Calculated properties

Within hybrid DFT (HSE06), Na2CeO3 (C2/c) is found to have a calculated least direct gap of 4.36 eV and a calculated band gap with spin-orbit coupling of 4.27 eV.
Within hybrid DFT (HSE06), tetragonal Cs<sub>2</sub>MgF<sub>4</sub> (I4/mmm) is found to have a calculated least direct gap of 8.60 eV.
Experiment gives GeTe (R3m) a density of 6.14 g/cm³. alpha-GeTe was studied in r2SCANh, where its calculated least direct gap equals 1.20 eV, its density equals 5.91 g/cm³ and its energy above competing phases equals 45 meV/atom.
When BaGe2 (Pnma) is measured, the band gap is 1.0 eV (orthorhombic) and the density is 5.14 g/cm³ (orthorhombic BaSi2 type). orthorhombic BaGe<sub>2</sub> was studied in HSEsol, where its calculated least direct gap equals 1.01 eV, its calculated band gap with spin-orbit coupling equals 0.88 eV, its density equals 5.33 g/cm³ and its energy above competing phases equals -37 meV/atom.
tetragonal NaCd<sub>2</sub>InTe<sub>4</sub> (I-42m) was studied in r2SCAN+rVV10, where its calculated least direct gap equals 1.38 eV.
Within hybrid DFT (HSE06), orthorhombic Rb<sub>2</sub>VO<sub>3</sub> (Cmce) is found to have a calculated least direct gap of 2.80 eV, a density of 3.78 g/cm³ and an energy above competing phases of 27 meV/atom.
Within hybrid DFT (HSE06), rhombohedral Sb<sub>2</sub>Te<sub>2</sub>S (R-3m) is found to have a calculated least direct gap of 0.47 eV and a calculated band gap with spin-orbit coupling of 0.16 eV.
Within hybrid DFT (HSE06), rhombohedral ordered In<sub>1.5</sub>Ga<sub>0.5</sub>O<sub>3</sub> (R-3) is found to have a calculated least direct gap of 3.12 eV, a density of 6.97 g/cm³ and an energy above competing phases of 26 meV/atom.
In the lab, SrTe (Fm-3m) shows a smallest direct gap of 3.6 eV (optical spectroscopy). rock salt SrTe was studied in hybrid DFT (HSE06), where its calculated least direct gap equals 3.29 eV.
cryolite (Na<sub>3</sub>AlF<sub>6</sub>) was studied in hybrid DFT (HSE06), where its calculated least direct gap equals 9.61 eV.
Within hybrid DFT (HSE06), monoclinic Ca<sub>3</sub>(TeO<sub>3</sub>)<sub>2</sub>Br<sub>2</sub> (C2/m) is found to have a calculated least direct gap of 4.67 eV.
orthorhombic NaCuS<sub>2</sub> (Pnnm) was studied in hybrid DFT (HSE06), where its calculated least direct gap equals 1.89 eV.
Within hybrid DFT (HSE06), BaICl (Pnma) is found to have a calculated least direct gap of 5.45 eV and a calculated band gap with spin-orbit coupling of 5.18 eV.
tetragonal ordered AgGa<sub>0.5</sub>Al<sub>0.5</sub>S<sub>2</sub> (I-4) was studied in hybrid DFT (HSE06), where its calculated least direct gap equals 2.71 eV.
Within hybrid DFT (HSE06), BiGeSe (C2/m) is found to have a calculated least direct gap of 0.50 eV and a calculated band gap with spin-orbit coupling of 0.24 eV.
Within hybrid DFT (HSE06), orthorhombic Zn<sub>3</sub>WN<sub>4</sub> (Pmn2<sub>1</sub>) is found to have a calculated least direct gap of 4.08 eV.